Computed values

- SrCaCdAsP (Cmc21, #36): HISS+SOC calculated E_gap 1.85 eV
- RbInS2 (I4/mcm, #140): DFT-HSE06 calculated lowest direct bandgap 3.287 eV, hole effective mass (harmonic mean over directions) 0.826 m_0
- ordered Mg0.5Zn0.5O (R3m, #160), at 5 GPa: DFT-PBEsol wavenumber of the lowest-lying optical phonon at the Brillouin zone centre (negative if imaginary) 109.0 cm⁻¹, average lattice thermal conductivity at room temperature 44.37 W/m-K, 300 K lattice thermal conductivity (LTC) transverse to the c axis 50.27 W/m-K, c-axis phonon thermal conductivity κ_ph at room temperature 32.55 W/m-K, isotropic average of the lattice thermal conductivity tensor at room temperature in the absence of isotopic disorder 48.77 W/m-K
- 2H beta-GaSe: HSE06+D3(BJ) average volume per atom 23.5 Å³/atom [experiment: volume 24.13 Å³/atom (diffraction)]
- ordered GaP0.75Sb0.25 (Amm2, #38): optB86b-vdW (remark: doubtful: the gap is so narrow that the bands may be crossed or inverted) calculated lowest direct bandgap 0.041 eV
- Na5CuO4 (C2/m, #12): PBEsol+DMFT largest long-lived d-shell local moment in the paramagnetic state 0.019 μ_B, largest instantaneous d-shell magnetic moment 0.809 μ_B
- Ti3Mn (Immm, #71), at 4.5 GPa: r2SCAN+rVV10 average volume per atom 14.6 Å³/atom
- In4N2PAs (I-42m, #121): DFT-r2SCAN (remark: without LO-TO splitting) ω_max(Γ) 467 cm⁻¹
- Ra2SrWO6 (C2/m, #12): TASK (remark: doubtful) average electron effective mass 0.87 m_0
- ordered Sn0.5Ge0.5 (I212121, #24): DFT-r2SCAN average volume per atom 28.8 Å³/atom
- Cu2CdSiSTe2Se (Cm): EV93 average electron effective mass 0.15 m_0
- YCuGa5 (P4/mmm, #123): DFT-PBEsol formation energy -0.36 eV per atom